Simulation summary

InHg (space group R3̄m, rhombohedral) by DFT (PBE) => lattice constant a 3.564 Å, lattice constant c 14.75 Å; vs experimental value: a = 3.592, c = 13.072 Å (diffraction)
La₅Sb₃ (space group P6₃/mcm, hexagonal), Sb-site As, on 1 of 12 sublattice sites by r2SCAN meta-GGA => lattice constant a 9.545 Å, lattice constant c 6.651 Å, mean distance from the doped site to its 11 nearest neighbours 3.477 Å, change in volume per atom -1.043 %